InGaPAs (P3m1) / GGA-PBE / volume 25.3 Å³/atom
Pb2CGe (R3m, no. 160) / SevenNet-l3i5 (machine-learned potential) / volume 26.2 Å³/atom
HfReSi (P-62m) / MACE-MPA-0 (machine-learned potential) / volume 15.9 Å³/atom
LaCuSb2 (P4/nmm, no. 129) / PET-OMAD-S (machine-learned potential) / volume 24.0 Å³/atom
Ta3NbO10 (Pm) / MACE-MPA-0 (machine-learned potential) / volume 17.5 Å³/atom
manganese monoarsenide (MnAs) (Pnma, no. 62) / MACE-MPA-0 (machine-learned potential) / volume 14.6 Å³/atom
Nb2Cr2CN (P4mm, no. 99) / SevenNet-l3i5 (machine-learned potential) / volume 11.6 Å³/atom
Ti2Pd3 (Cmcm) / CHGNet 0.3.0 (machine-learned potential) / volume 15.5 Å³/atom; vs measured: volume = 15.33 Å³/atom (diffraction)
LiMgF3 (Cmcm, no. 63) / PET-MAD-S 1.6 (machine-learned potential) / volume 9.7 Å³/atom
Bi3SbTe6 (Pm, no. 6) / r2SCAN+D3(BJ) / volume 34.5 Å³/atom
alpha-cristobalite silicon dioxide (P41212, no. 92) / MACE-MPA-0 (machine-learned potential) / volume 15.5 Å³/atom; vs measured: volume = 14.40 Å³/atom (338 K, diffraction)
Al2GaP2As (P3m1, no. 156) / MACE-MPA-0+D3(BJ) (machine-learned potential) / volume 21.0 Å³/atom